First-principles data

* tetragonal Ba2 O12 Pb1 Sn4 Sr1 (space group I4/mmm, #139): PBEsol computed band gap 1.04 eV
* hexagonal Ge1 O4 Ti1 (space group P6_3mc, #186): HSE06 computed band gap 6.11 eV
* hexagonal Sn2 W1 (space group P6_222, #180): HSEsol computed band gap 0.44 eV
* monoclinic ordered W0.5Mo0.5S2 (space group Cm, #8), nanosheet, 2-layer: HSE06@PBE computed band gap 1.81 eV [experimental value: W0.5Mo0.5S2 (alloy, P63/mmc): optical gap = 1.87 eV (1 layer, reflectance contrast at room temperature)]
* rhombohedral ordered InTe0.5Se0.5 (space group R3m, #160), nanosheet, 2-layer: PBE0@PBE computed band gap 1.93 eV
* trigonal Al3 As1 P2 (space group P3m1, #156), (11-20) facet, slab thickness = 5.9 Å: HSE06@PBE computed band gap 1.01 eV
* triclinic lead oxalate (space group P-1, #2), nanosheet, 1 ML: HSE06@PBE computed band gap 4.60 eV
* orthorhombic titanium disilicide (space group Immm, #71), (010) facet, slab thickness = 8.5 Å: r²SCAN computed band gap 0.00 eV [experimental value: bulk TiSi2 (face-centred orthorhombic, Fddd): band gap = 0 eV (a metal, no gap)]
* scacchite (manganese(II) chloride), nanosheet, 1 ML: HSEsol (remark: not the ground state) computed band gap 4.49 eV
* monoclinic Hf5 N6 Nb1 (space group C2/m, #12), (100) facet, slab thickness = 4.7 Å: PBEsol computed band gap 0.00 eV
* orthorhombic thallium iodide (space group Cmcm, #63), nanosheet, 1 ML: LDA computed band gap 2.63 eV [experimental value: bulk TlI (Cmcm): band gap = 2.87 eV (single crystal, 2 K, polarised reflectance)]
* trigonal C1 Si12 Sn3 (space group P3m1, #156): PBEsol computed band gap 0.00 eV
* zinc oxide, (10-10) facet, slab thickness = 11.2 Å: PW91 computed band gap 0.94 eV [experimental value: bulk ZnO (P63mc): band gap = 3.2 eV (300 K)]
* ordered In0.5Ga0.5S, nanosheet: r²SCAN computed band gap 2.59 eV
* monoclinic Au1 I3 Rb1 (space group C2/m, #12), (100) facet, slab thickness = 5.9 Å: HSE06@PBE computed band gap 1.37 eV [experimental value: bulk Au1 I3 Rb1 (distorted double perovskite, monoclinic, C2/m): band gap = 1.11 eV (powder absorption spectroscopy)]
* rhombohedral Bi1 S1 Sb1 Te2 (space group R3m, #160), nanosheet, 1 ML: r2SCAN+D3(BJ) computed band gap 1.36 eV
* monoclinic Al1 As3 Ga2 (space group Cm, #8): PBE0 computed band gap 2.51 eV
* D022 VNi3 (space group I4/mmm), (100) surface, 8.7 Å film: PBE computed band gap 0.00 eV
* MgO (space group Fm-3m), (001) surface, 8.5 Å film: GLLB-SC computed band gap 7.59 eV [experimental value: bulk MgO (Fm-3m): band gap = 7.8 eV]
* beta-NaFeO2-type magnesium silicon nitride: PBE computed band gap 4.12 eV [experimental value: band gap = 5.6 eV (X-ray emission and absorption)]
* orthorhombic Al2 As2 Ga1 P1 (space group Imm2, #44), (010) facet, slab thickness = 12.0 Å: PBE computed band gap 1.12 eV
* trigonal ordered GaAs0.5Sb0.5 (space group P3m1, #156): r2SCAN+D3(BJ)-ATM computed band gap 0.00 eV [experimental value: GaAs0.5Sb0.5 (alloy, F-43m): band gap = 0.81 eV]
* KNaTe (space group F-43m): HSEsol computed band gap 2.70 eV
* monoclinic Al4 As6 B1 Ga1 (space group Cm, #8): PBE computed band gap 0.27 eV
* orthorhombic Ba1 O6 Pb1 Ti2 (space group Amm2, #38): HSE06 computed band gap 3.87 eV
* orthorhombic silicon disulfide: HSE06@PBE computed band gap 3.70 eV
* hexagonal Co6 Ge4 Mg1 Si2 (space group P-6m2, #187): RPBE computed band gap 0.00 eV
* rock salt barium sulfide: HSE06 computed band gap 3.00 eV [experimental value: optical gap = 3.88 eV (at an unstated temperature)]
* cubic ordered Na0.25Li0.75Cl (space group Pm-3m, #221): PBE+D3(BJ) computed band gap 6.09 eV
* akimotoite (magnesium metasilicate) (space group R-3, #148): HSE06@PBE computed band gap 8.43 eV [experimental value: MgSiO3 (enstatite, Pbca): band gap = 8.8 eV (300 K, normal-incidence specular reflectance)]
* orthorhombic ordered Sn0.25Si0.75 (space group Fmm2, #42), (010) facet, 19.2 Å layer with hydrogen surface passivation: PBE computed band gap 0.46 eV
* tetragonal calcium hydride (space group P4_2/mnm, #136): r²SCAN computed band gap 3.32 eV